GeO2 (germanium oxide) [Ama2]
functional: DFT-LDA
theoretical band gap E_g: 3.6 eV
experiment: GeO2 (rutile, P42/mnm): optical gap = 5.35 eV (direct-allowed transition)

CuSrAsF [P4/nmm]
functional: GGA-PBEsol
theoretical band gap E_g: 0.0 eV

GaInPAs [Pmm2]
functional: rVV10
theoretical band gap E_g: 0.0 eV

Zn6Zr2Sc [P6/mmm]
functional: TM
remark: doubtful: the cell isn't fully relaxed
theoretical band gap E_g: 0.0 eV

BiAlKH [P3m1]
functional: DFT-LDA
theoretical band gap E_g: 1.0 eV

Ru2W2GeSi7 [P4mm]
functional: r²SCAN
theoretical band gap E_g: 0.0 eV

ScBr2Cl [C2/m]
functional: HSE06+D3
theoretical band gap E_g: 4.4 eV

Sr2CdAsSb [Cmc21], +0.5% biaxial strain in the (010) plane
functional: DD-r²SCANH
theoretical band gap E_g: 1.2 eV

InZnIrZr [F-43m], +2% uniaxial strain along [110]
functional: LAK
remark: doubtful: so small a gap may close between the k-points
theoretical band gap E_g: 0.1 eV

Al2B3N5 [Imm2], -1% biaxial strain in the (001) plane
functional: PBEsol+D3(BJ)
theoretical band gap E_g: 2.9 eV

BaZrO3 (BZO) [I4/mcm], +3% biaxial strain in the (001) plane
functional: DSH
theoretical band gap E_g: 5.7 eV
experiment: unstrained BaZrO3 (Pm-3m): band gap = 4.97 eV (powder, 295 K, diffuse reflectance)

AgFr2SbBr2Cl4 [I4/mmm]
functional: TM
theoretical band gap E_g: 1.1 eV

ordered Sn0.5Si0.5O2 [P1]
functional: DD-RSH-CAM
theoretical band gap E_g: 8.1 eV

LiAgCdSiSe3Te [P1]
functional: evGW0@PBEsol
theoretical band gap E_g: 1.9 eV

TiVS3Se [Cm]
functional: HSE
theoretical band gap E_g: 0.0 eV

Cd2MnI2Cl4 [C2/m]
functional: HSE
theoretical band gap E_g: 3.7 eV

ordered Ga0.2Al0.8N [I4/m]
functional: HSE
theoretical band gap E_g: 4.8 eV

Ag2LiSbS4 [I-4], -0.5% uniaxial strain along [110]
functional: mBJ
theoretical band gap E_g: 1.7 eV

Pd2B [Pnnm], +2% uniaxial strain along [001]
functional: HSEsol
theoretical band gap E_g: 0.0 eV

SnGa2Te [I-42d]
functional: GW (G0W0 from HSE06)
theoretical band gap E_g: 0.9 eV

Ca2AuO2Br [R-3m], -3% biaxial strain in the (0001) plane
functional: DD-RSH-CAM
theoretical band gap E_g: 4.8 eV

AgBC4N4 (silver tetracyanoborate) [P-43m], +1.5% uniaxial strain along [111]
functional: MVS
theoretical band gap E_g: 4.7 eV

B4PAsSb2 [I-42m], +3% biaxial strain in the (001) plane
functional: HSE
theoretical band gap E_g: 1.0 eV

Pb2In2KCs [P4mm]
functional: HSE
theoretical band gap E_g: 0.0 eV

double perovskite NbLa2LiO6, +1% biaxial strain in the (001) plane, other dimensions held
functional: r²SCAN
theoretical band gap E_g: 3.9 eV

PbVO2 [R-3m], +1% uniaxial strain along [11-20]
functional: DFT-LDA
theoretical band gap E_g: 0.0 eV

Ti2Pt2GePb [R3m]
functional: r²SCAN
theoretical band gap E_g: 0.8 eV

GaIn2N3 [P-3m1], at 5 GPa
functional: DFT-LDA
theoretical band gap E_g: 0.4 eV

CGe5Si2 [P3m1]
functional: HSE
theoretical band gap E_g: 0.0 eV

ordered GaAs0.8Sb0.2 [R3m]
functional: HSE
theoretical band gap E_g: 0.4 eV

beta-HgS [F-43m], -1% uniaxial strain along [001]
functional: HSE
theoretical band gap E_g: 0.4 eV
experiment: HgS (F-43m): optical gap = 0.54 eV (film, absorption edge from transmission and reflection)

LiBS2 (lithium metathioborate) [I-42d]
functional: HSE
theoretical band gap E_g: 3.4 eV